bismuth oxyselenide (space group I4/mmm)
functional: GGA-PBE
a: 3.927 angstrom
lattice parameter c: 12.40 angstrom
density: 9.186 g/cm3
mean nearest-neighbour distance: 2.538 angstrom
measured: a = 3.89 Å (body-centred tetragonal layered, X-ray diffraction)

CoAg$_2$Al$_3$ (space group P3m1)
functional: GGA-PBE
a: 2.886 angstrom
lattice parameter c: 12.83 angstrom
density: 6.379 g/cm3
mean nearest-neighbour distance: 2.617 angstrom
shortest Al–neighbor distance in the first coordination shell: 2.429 angstrom
longest center-to-vertex distance in the Al coordination polyhedron: 2.886 angstrom